Simulation summary

ordered Cs0.5K0.5VN2 [F-43m, #216]
functional: r²SCAN
remark: doubtful: two programs disagree under PBEsol
ΔE_f: -0.97 eV per atom

Cu2GeSTe2 [Imm2, #44]
functional: HSE06
ΔE_f: -0.21 eV per atom

GaFe2 [P-3m1, #164]
functional: HSE06
theoretical band gap: 0.00 eV

GdYRu2Pd2 [Imm2], 1 + 1 superlattice
functional: PBEsol
ΔE_f: -0.49 eV per atom

Al2SeSBrCl [Pm, #6], superlattice with a 1 + 1 repeat
functional: r²SCAN+D3(BJ)
electron effective mass m*: 0.40 m0

Pd2V5Nb5 [Pmmm, #47], superlattice with a 1 + 1 repeat
functional: LDA
electronic density of states near the Fermi level (within about 0.4 eV): 1.188 states/eV per atom

VZrTe4 [P-3m1, #164], superlattice with a 1 + 1 repeat
functional: r²SCAN+D3(BJ)
net magnetization: 0.22 μB per atom

Rh3RuZr2Hf2 [Amm2, #38], superlattice with a 1 + 1 repeat
functional: HSE06
remark: doubtful: it includes the strain energy of another functional's geometry
ΔE_f: -1.01 eV per atom

Pt2MgSi2 [Cmcm, #63]
functional: SCAN
electronic density of states near the Fermi level (within about 0.4 eV): 0.239 states/eV per atom

Mg2Au4AlGa [P-6m2], 2 + 2 superlattice
functional: PBEsol
remark: doubtful: differences from other cells or methods may come from unequal k-meshes, smearings or other settings
electronic density of states near the Fermi level (within about 0.4 eV): 0.218 states/eV per atom

ordered CuAsSe0.5S0.5 [Pmc21, #26], superlattice with a 1 + 1 repeat
functional: r²SCAN
crystallographic density D_x: 5.286 g/cm³
average nearest-neighbor distance: 2.310 Å
unit-cell parameter a: 3.846 Å
cell length b: 5.498 Å
length of lattice vector c: 11.53 Å
mean bond length at the S site for 4-fold coordination: 2.273 Å

ordered Mg2.5Cd2.5Y [Pmmm, #47], superlattice with a 1 + 1 repeat
functional: WC
electronic density of states near the Fermi level (within about 0.4 eV): 0.528 states/eV per atom

DyGdH6 [P-6m2, #187], superlattice with a 1 + 1 repeat
functional: PBEsol
volume: 9.4 Å³ per atom

ordered Hg0.5Zn0.25Cd0.25S [Cm, #8], superlattice with a 1 + 1 repeat
functional: PBEsol
volume: 23.6 Å³ per atom

LaRhIn2 [Cmcm]
functional: PBEsol
volume: 22.5 Å³ per atom
measured: volume = 22.85 Å³/atom (diffraction)

UPS [P4/nmm, #129]
functional: PBEsol
theoretical band gap: 0.00 eV
measured: band gap = 0 eV (a metal, no gap)

ordered CaSi0.5Ge0.5O3 [Fm-3m, #225], superlattice with a 1 + 1 repeat
functional: PBEsol
electron effective mass m*: 0.30 m0

cerium disulfide [Fm-3m, #225]
functional: PBEsol
onset energy of strong light absorption (abs. coeff. 10/μm): 1.093 eV
optical reflectivity at a wavelength of 589 nm: 35.73 %
n(589 nm): 2.969
k at 589 nm: 1.651
n(193 nm): 2.765
k at 193 nm: 2.041

ordered Rb0.5K0.5HSO3 [P1, #1], superlattice with a 1 + 1 repeat
functional: MACE-MPA-0+D3(BJ) (machine-learned potential)
incompressibility: 21 GPa

Co2Ir4FeMn [Pmmm, #47], superlattice with a 1 + 1 repeat
functional: HSE06
net magnetization: 1.29 μB per atom

RhLaBC [P4/nmm, #129]
functional: vdW-DF-cx
ΔE_f: -0.44 eV per atom

V2IrRh [Cmmm], 2 + 2 superlattice
functional: vdW-DF-cx
remark: doubtful: it includes the strain energy of another functional's geometry
ΔE_f: -0.47 eV per atom

CuNiLaNaAs2 [P3m1, #156], superlattice with a 1 + 1 repeat
functional: r²SCAN
incompressibility: 56 GPa

VNbKCsN4 [Pmm2, #25], superlattice with a 2 + 2 repeat
functional: HSE06
theoretical band gap: 1.81 eV